Computed values

MS2 gives TlSbF6 [R-3m] (started as R-3m) a mean atomic volume of 16 Å3/atom. DFT (PBEsol) predicts that CsNpAgS$_3$ [Cmcm] ((001) plane strained biaxially by +3.6%) has a mean atomic volume of 28 Å3/atom. Experiment gives unstrained CsNpAgS3 (Cmcm) a volume of 26.86 Å³/atom (100 K, diffraction).